vdW-DF-C09 predicts that the Pb-Cu-In compound Pb2CuIn [P4/mmm] has a formation energy of 0.3 eV per atom.

PBE+D3(BJ) gives Na4SrTe2F2 [P4/mmm] a hole effective mass (harmonic mean over directions) of 0.987 mₑ.

HSE06@PBE gives β-indium(II) selenide (+1% biaxial strain in the (0001) plane) a theoretical E_gap of 0.8 eV. When unstrained InSe (P63/mmc) is measured, the band gap is 1.27 eV (300 K, optical absorption).

GFN1-xTB (tight binding) predicts that gamma-copper monobromide (+1.6% uniaxial strain along [110], other dimensions held) (remark: without LO-TO splitting) has a highest-frequency Γ mode without LO–TO splitting of 164 cm^-1. Experimentally, unstrained CuBr (F-43m) has a highest zone-centre phonon of 135 cm⁻¹ (77 K, inelastic neutron scattering).

LDA gives PdNiSi2 [Pmn21] (-1% biaxial strain in the (010) plane) an a-axis length of 3.357 Å, a b-axis length of 5.380 Å, a c of 5.715 Å, a calculated density of 7.120 g/cm^3, an average nearest-neighbor distance ⟨d_NN⟩ of 2.311 Å and a minimum first-shell coordination distance d_min of Pd of 2.315 Å.

MACE-MPA-0+D3(BJ) (machine-learned potential) gives the cesium rubidium iodide Cs2RbI3 [I4/mmm] a wavenumber of the lowest-lying optical phonon at the Brillouin zone centre (negative if imaginary) of 13.67 cm^-1.

LDA gives GeGa2Te4 [I-4m2] a volume per atom of 26 A^3/atom.

r2SCAN predicts that the niobium vanadium nitride NbVN2 [Pmm2] (+2.25% biaxial strain in the (001) plane, other dimensions held) has a theoretical E_gap of 0.0 eV.

PET-OMAD-S (machine-learned potential) gives ordered Sn0.375Ge0.375Si0.25 [Pmm2] a compression modulus of 56 GPa.

r2SCAN predicts that MoCrSe6 [Pm] (at 3 GPa) has a theoretical E_gap of 0.0 eV.

r2SCAN+D3(BJ) gives the lead antimonide PbSb [P4/mmm] (remark: doubtful) an average DOS within approximately ±0.2 eV of the Fermi level of 0.585 states/eV per atom and a mean magnitude of the group velocity on the Fermi surface of 11.53 10⁵ m/s.

r2SCAN+rVV10 predicts that Hf2NbCr2N5 [R3m] has a magnetization M of 0.5 μB/atom.

r2SCAN predicts that the cadmium tin selenide CdSnSe2 [P4mm] (remark: doubtful: it includes the strain energy of another functional's geometry) has a formation energy of -0.3 eV per atom.

PBEsol predicts that nickel disilicide [Fm-3m] has a volume per atom of 13 A^3/atom. Experiment gives it a volume of 13.17 Å³/atom (diffraction).

PBEsol predicts that InGa3As3Bi [Amm2] (at 4 GPa) has an a-axis length of 4.100 Å, a b-axis length of 8.238 Å, a c of 11.65 Å, a calculated density of 6.392 g/cm^3, an average nearest-neighbor distance ⟨d_NN⟩ of 2.456 Å and a minimum first-shell coordination distance d_min of Ga of 2.407 Å.

MS2 predicts that galena (lead monosulfide) [Fm-3m] has an aggregate compressional wave velocity V_P of 3.666 km s⁻¹, an isotropic aggregate V_S of 2.053 km s⁻¹ and a Θ_D (elastic) of 229.2 K. Measurements on it find a longitudinal speed of sound of 3450 m/s (300 K, ultrasonic pulse-echo), a transverse speed of sound of 1910 m/s (NaCl type) and a Debye temperature of 229 K (rock salt, 300 K).

r2SCAN predicts that ordered Si0.25Ge1.75Mo [Pm] (+4.5% biaxial strain in the (001) plane) has a volume per atom of 17 A^3/atom.

rev-vdW-DF2 gives In3AlB2N6 [Cm] a calculated density of 5.438 g/cm^3, an average nearest-neighbor distance ⟨d_NN⟩ of 1.740 Å, an a-axis length of 13.07 Å, a b-axis length of 2.981 Å, a c of 8.045 Å and an interaxial angle β in the conventional cell of 111.6 deg.

PBE predicts that the hafnium vanadium oxide HfVO4 [Cmmm] (+0.75% uniaxial strain along [001]) has an average DOS within approximately ±0.2 eV of the Fermi level of 0.466 states/eV per atom, a degree of spin polarisation around E_F of 100 %, a highest spin magnetic moment among all atomic sites of 1.024 Bohr magnetons, a strain energy of 0.522 meV atom⁻¹ and a uniaxial stress (+ tensile, − compressive) of 2.121 GPa.

PBE+D3(BJ) gives W4S5Se3 [Cm] (Cm order with 55% unlike pairs) a volume per atom of 18 A^3/atom.

SevenNet-0 (machine-learned potential) gives ZnBi2TiO6 [Amm2] a volume per atom of 15 A^3/atom.

PBE predicts that MgSc [R-3m] has an average DOS within approximately ±0.4 eV of the Fermi level of 1.066 states/eV per atom.

MACE-MPA-0 (machine-learned potential) predicts that Sr2Hf2SiCl5 [Immm] (+1% biaxial strain in the (010) plane) has a strain energy of 1.170 meV atom⁻¹ and an average in-plane stress (tensile positive) of 0.752 GPa.

MACE-MPA-0+D3(BJ) (machine-learned potential) gives the strontium zirconium titanium oxide Sr3ZrTi2O9 [Cmmm] a volume per atom of 13 A^3/atom.